First-principles data

Compound & Space group & Case & Theory & Remark & net magnetic moment μ [μB/atom] & expt. \\
\hline
monoclinic VWO$_{4}$ & Pc & - & r²SCAN & - & 0.17 & - \\
L12 Ni3Fe & Pm-3m & - & LDA & - & 1.16 & saturation moment per atom = 1.183 μB (magnetic induction) \\
Cr & - & thin (001)-oriented layer, about 10 Å thick, with Co for the outermost Cr & GGA-PBE & - & 0.40 & - \\
hexagonal FeSb & P6$_{3}$/mmc & - & GGA-PBEsol & - & 0.73 & - \\
Cs2TlFeF6 & Fm-3m & (110) surface, 13.3 Å film & GGA-PBE & - & 0.50 & - \\
orthorhombic CdCoF$_{4}$ & Cmmm & (010) surface plane, 6.9 Å film & GGA-PBEsol & - & 0.50 & - \\
Co$_{4}$Pd$_{3}$ & - & thin (100)-oriented layer, about 10 Å thick ({211} on the underlying cubic axes), with Ir for the outermost Pd & GGA-PBEsol & - & 1.20 & - \\
Mn2Fe2Co & C2/m & - & WC & - & 1.66 & - \\
tetragonal CrS$_{2}$ & I$\bar{4}$2d & (110) surface plane, 7.2 Å film & LDA & - & 0.67 & - \\
trigonal MgNi$_{2}$O$_{3}$ & P$\bar{3}$m1 & (10$\bar{1}$0) surface plane, 10.3 Å film & PW91 & - & 0.48 & - \\
K2NiF4-type Sr$_{2}$MnO$_{4}$ & - & (001) surface plane, 12.5 Å film & AM05 & not the ground state & 0.43 & - \\
Co & - & (111) film, about 8 Å thick, with Au for the outermost Co & GGA-PBEsol & - & 0.84 & - \\
orthorhombic BaSrTiMnO$_{6}$ & Pmmm & - & GGA-PBE & - & 0.30 & - \\
rhombohedral NiPt & R$\bar{3}$m & (11$\bar{2}$0) surface plane, 5.4 Å film & GGA-PBE & - & 0.59 & - \\
K2RhF6 & - & (10-10) film, about 10 Å thick, with Cs for the outermost K & AM05 & - & 0.11 & - \\
bcc Fe & Im$\bar{3}$m & (111) surface plane, 4.1 Å film & GGA-PBE & - & 2.70 & - \\
O'3-NaNiO$_{2}$ & C2/m & (100) surface plane, 10.0 Å film & vdW-DF-cx & - & 0.25 & - \\
Mo & - & thin (110)-oriented layer, about 9 Å thick, with Fe for the outermost Mo & GGA-PBEsol & - & 1.27 & - \\
Ir2Co3 & Immm & (001) surface, 12.9 Å film & LDA & - & 1.03 & - \\
corundum V$_{2}$O$_{3}$ & R$\bar{3}$c & - & optB88-vdW & - & 0.44 & - \\
rhombohedral CoNi & R$\bar{3}$m & (10$\bar{1}$0) surface plane, 4.2 Å film & GGA-PBEsol & - & 1.25 & - \\
MgFeF$_{4}$ & - & thin (100)-oriented layer, about 10 Å thick ({110} on the underlying tetragonal axes), with Cl for the outermost F & revPBE & - & 0.67 & - \\
L12 Pt3Mn & Pm-3m & (111) surface, 11.3 Å film & r²SCAN & - & 1.21 & - \\
tetragonal HfCoNiSi$_{2}$ & I$\bar{4}$m2 & (100) surface plane, 5.6 Å film & GGA-PBE & - & 0.03 & - \\